BLYP predicts that orthorhombic HfIrSn [Pnma] (remark: doubtful: it includes the strain energy of another functional's geometry) has a ΔE_f of -0.3 eV/atom.

SevenNet-l3i5 (machine-learned potential) predicts that tetragonal Zr2Si [I4/mmm] has a cell volume per atom of 20 Å³/atom. Experimentally, Zr2Si (I4/mcm) has a volume of 19.29 Å³/atom (diffraction).

PBEsol gives orthorhombic TaNiGa [Cmcm] (under biaxial strain of -3% in the (010) plane) a cell volume per atom of 14 Å³/atom.

PET-OMat-S+D3(BJ) (machine-learned potential) predicts that monoclinic GeCl2Br2 [C2/c] (P = 3 GPa) has a cell volume per atom of 26 Å³/atom.